DFT results

r2SCAN meta-GGA run on Ca4SnPbO8 [P2/m] finished: lattice constant a = 5.810 Å, lattice constant b = 3.333 Å, lattice constant c = 9.772 Å, density = 5.390 g/cm³, mean distance to the nearest neighbour = 2.193 Å, β of the conventional cell = 90.22 °
DFT (PBE) run on InAlO3 [Imma], biaxially strained by +2% in the (010) plane, cell otherwise fixed finished: energy relative to the unstrained cell = 11.34 meV/atom, mean in-plane stress, positive in tension = 8.866 GPa
MACE-MPA-0 (machine-learned potential) run on lanthanum lutetium oxide (LaLuO3) [P3m1], (0001) plane strained biaxially by -0.8% (remark: without LO-TO splitting) finished: highest zone-center phonon frequency = 505 cm⁻¹
MACE-MPA-0 (machine-learned potential) run on Ga3Al2N2As3 [R3m] (remark: without LO-TO splitting) finished: highest zone-center phonon frequency = 650 cm⁻¹
DFT (PBEsol) run on KMgYN2 [P-4m2] finished: lattice constant a = 4.109 Å, lattice constant c = 6.290 Å, density = 2.820 g/cm³, mean distance to the nearest neighbour = 2.399 Å, shortest distance from Mg to its first shell of neighbours = 2.233 Å, longest distance from Mg to its first shell of neighbours = 2.233 Å
DFT (PBE) run on SrNi2Ge2 [I4/mmm], under 3 GPa pressure finished: density of states within about 0.2 eV of the Fermi level = 0.650 states/eV per atom
PBE+D3(BJ) run on Hf2ZrSSe5 [P3m1] finished: lattice constant a = 3.706 Å, lattice constant c = 18.03 Å, density = 6.775 g/cm³, mean distance to the nearest neighbour = 2.644 Å, shortest distance from Se to its first shell of neighbours = 2.664 Å, longest distance from Se to its first shell of neighbours = 2.696 Å
PBE+rVV10L run on cubic lead hafnium oxide finished: volume = 14.2 Å³ per atom [measured: PbHfO3 (Pbam): volume 13.97 Å³/atom (diffraction)]
SevenNet-l3i5 (machine-learned potential) run on TaNbMo2Se8, two-dimensional structure, in-plane uniaxial ε = -0.75%, ⊥ shortest lattice translation finished: energy relative to the unstrained cell = 0.380 meV/atom, uniaxial stress, positive in tension = -0.485 N/m
r2SCAN meta-GGA run on InPS4 [I-4], (100) plane strained biaxially by +1.5% finished: energy relative to the unstrained cell = 1.640 meV/atom, mean in-plane stress, positive in tension = 0.694 GPa
PET-OMat-S (machine-learned potential) run on ordered Sn0.1Si0.4Ge0.5 [I-4] finished: bulk modulus = 65 GPa
DFT (PBEsol) run on Be5Pd [F-43m] finished: density of states within about 0.2 eV of the Fermi level = 0.145 states/eV per atom
BLYP run on CuZn4O5 [R3m] finished: density of states within about 0.2 eV of the Fermi level = 0.353 states/eV per atom, largest spin moment on one atom = 0.003 μB
r2SCAN meta-GGA run on WSSe, two-dimensional structure finished: mean electron effective mass = 0.33 electron masses
DFT (PBEsol) run on CdMgSSe [Pmm2] finished: formation energy = -0.95 eV per atom
PET-OMat-S (machine-learned potential) run on GdFePt [Imma], (001) plane strained biaxially by +2.4% finished: energy relative to the unstrained cell = 10.68 meV/atom, mean in-plane stress, positive in tension = 3.767 GPa
MACE-MPA-0 (machine-learned potential) run on Hf2Ag [I4/mmm], under 3 GPa pressure finished: lowest optical phonon at the zone centre (negative if imaginary) = 112.2 cm⁻¹
DFT (PBEsol) run on CdZnS2 [P-4m2], +1% uniaxial strain along [110] finished: volume = 21.7 Å³ per atom
rev-vdW-DF2 run on Co2OF2 [C2/m] finished: volume = 14.2 Å³ per atom
DFT (PBEsol) run on SnZnGe2N4 [Cm] finished: computed band gap = 0.18 eV
non-SCC DFTB (tight binding) run on beta-tridymite silicon(IV) oxide [P63/mmc], (0001) plane strained biaxially by -1% finished: energy relative to the unstrained cell = 3.016 meV/atom, mean in-plane stress, positive in tension = -2.994 GPa
MACE-MPA-0 (machine-learned potential) run on Cd2HgF6 [P-3m1], (0001) plane strained biaxially by -1.5% finished: volume = 14.2 Å³ per atom
SevenNet-l3i5 (machine-learned potential) run on Si2GeO6 [C222], (100) plane strained biaxially by -1.2% finished: energy relative to the unstrained cell = 2.207 meV/atom, mean in-plane stress, positive in tension = -1.980 GPa
DFT (PBEsol) run on InGaTe2H2 [Pmm2] finished: density of states within about 0.2 eV of the Fermi level = 0.275 states/eV per atom